DFT results

Calculations on BaCaZr2O6 [P4/mmm] with LAK yield a volume of 14.7 Å³/atom.

Calculations on NbCrAlC [P6̄m2] (under biaxial strain of +0.8% in the (112̄0) plane) with r²SCAN yield a volume of 13.0 Å³/atom.

Calculations on MoTiN [Pmn21] with PET-OMAD-S (machine-learned potential) yield a volume of 11.7 Å³/atom.

Calculations on LaYAl₂O₆ [P3̄m1] with r²SCAN yield a volume of 12.6 Å³/atom.

Calculations on NiAuSn₈ [C222] (under biaxial strain of +2% in the (001) plane) with MACE-MPA-0 (machine-learned potential) yield a volume of 25.3 Å³/atom.

With PET-OMAD-S (machine-learned potential), we obtain for GaAlSb₂ [P4̄m2] a volume of 28.8 Å³/atom.

With PBE, we obtain for Ni4GeSi3 [Pm] (+1.6% uniaxial strain along [001]) a volume of 12.7 Å³/atom.

With PBEsol, we obtain for NbSiC2 [P3m1] a volume of 12.2 Å³/atom.

With PBEsol, we obtain for AuAgSn₂ [Pmma] a volume of 22.5 Å³/atom.

Calculations on Pt₃Zn₃AlSn [Amm2] with MACE-MPA-0 (machine-learned potential) yield a volume of 15.8 Å³/atom.

With PBE, we obtain for HfWO₄ [P4/mmm] a volume of 10.5 Å³/atom.

Calculations on Fe₂CoCu [P2/m] with LDA yield a volume of 10.8 Å³/atom.

Calculations on MgHgTe₁₀ [C2/m] with PBE yield a volume of 34.9 Å³/atom.

With PBEsol+D3(BJ)-ATM, we obtain for KLaHf2O6 [P4/mmm] a volume of 13.5 Å³/atom.

Calculations on Bi₃N₅ [Imm2] with PBEsol yield a volume of 14.9 Å³/atom.

Calculations on InAlNSb [Pm] (under biaxial strain of +1.6% in the (001) plane) with PBE+D3(BJ) yield a volume of 20.1 Å³/atom.

With PET-OMAD-S (machine-learned potential), we obtain for GaZn [P6̄m2] (remark: doubtful: it relaxed to a cell whose proportions differ from the given one's by over 8%) a volume of 16.1 Å³/atom.

Calculations on LN (LiNbO₃) [P2₁/c] with PET-OMat-S (machine-learned potential) yield a volume of 12.6 Å³/atom. Measurements on LiNbO3 (R3c) find a volume of 10.62 Å³/atom (293 K, diffraction).

Calculations on PbTiSb₂ [R3m] ([0001] axis strained uniaxially by -2.4%) with vdW-DF-cx yield a volume of 35.6 Å³/atom.

With Tersoff (force field), we obtain for GeSi3 [Pmm2] (at 1 GPa) a volume of 20.4 Å³/atom.

With LDA, we obtain for AgFeH₄ [Cmmm] a volume of 7.7 Å³/atom.

Calculations on titanium monocarbide (TiC) [P3m1] with GFN1-xTB (tight binding) yield a volume of 10.7 Å³/atom. Experiment gives TiC (Fm-3m) a volume of 10.13 Å³/atom (diffraction).

With r²SCAN, we obtain for YScTaNbO8 [P2] a volume of 12.2 Å³/atom.

With MACE-MPA-0 (machine-learned potential), we obtain for Pd₆GeSi₂ [P6̄] ([0001] axis strained uniaxially by +2%) a volume of 14.8 Å³/atom.

Calculations on TiWO₂ [P6̄] with PBE yield a volume of 11.1 Å³/atom.

With MACE-MPA-0 (machine-learned potential), we obtain for In4Ga2NSb5 [P3m1] a volume of 30.7 Å³/atom.

Calculations on 1T-hafnium disulphide (under biaxial strain of -1.5% in the (0001) plane) with PBE+D3(BJ) yield a volume of 21.0 Å³/atom.

Calculations on zinc-blende cobalt mononitride with PET-OMat-S (machine-learned potential) yield a volume of 9.6 Å³/atom.

Calculations on L12 Fe₃Ga with revTPSS yield a volume of 11.7 Å³/atom. In the lab, it shows a volume of 12.45 Å³/atom (diffraction).

Calculations on HfZrN₂ [C2/m] with PBE yield a volume of 11.9 Å³/atom.

Calculations on strontium titanium oxide (SrTiO₃) [Amm2] with PET-MAD-S 1.6 (machine-learned potential) yield a volume of 11.9 Å³/atom. In experiments on SrTiO3 (Pm-3m), the volume is 11.85 Å³/atom (diffraction).

Calculations on Cd4SSe3 [Cm] (+3% uniaxial strain along [010]) with MACE-MPA-0 (machine-learned potential) yield a volume of 29.5 Å³/atom.